Calculated properties

Formula  Space group  System  Theory  Calculated VBM–CBM gap [eV]  experiment
Ce2SO3  Pn-3m  -  HSE06  2.6  -
SrCaSO  I4_1md, tetragonal  -  PBE0  4.5  -
InTe  C2/m  -  PBEsol+D3(BJ)  0.2  InTe (tetragonal TlSe-type, I4/mcm): band gap = 0.4 eV (77 K, scanning tunnelling spectroscopy)
ScPd2Ga(10-10) slab  P6_3/mmc, hexagonal  film thickness 3.7 Å  optB88-vdW  0.0  -